{"compound": "In₃Ag₂", "space_group": "P3̄m1, no. 164", "method": "rev-vdW-DF2", "remark": "without LO-TO splitting", "highest phonon wavenumber at q = 0 (without LO–TO splitting) [cm^-1]": 129}
{"compound": "PdOsP", "space_group": "F4̄3m, no. 216", "method": "PET-OMat-S (machine-learned potential)", "Voigt–Reuss–Hill shear modulus [GPa]": 85.23, "Hill-averaged Young's modulus [GPa]": 226.8, "elastic constant C11 [GPa]": 442.6, "elastic constant C12 [GPa]": 113.2, "elastic constant C44 [GPa]": 53.03, "Poisson's ratio (Voigt–Reuss–Hill average)": 0.331}
{"compound": "HfCuLiBr₆", "space_group": "R3, no. 146", "method": "r²SCAN", "m_h* (harmonic average over directions) [mₑ]": 1.946, "maximum zone-centre phonon frequency ω_max of the modelled cell [cm^-1]": 245.3}
{"compound": "iron disilicide", "space_group": "I4/mcm, no. 140", "method": "HSE06", "remark": "not the ground state", "volume per atom [Å³/atom]": 12, "measured": "FeSi2 (P4/mmm): volume 12.88 Å³/atom (diffraction)"}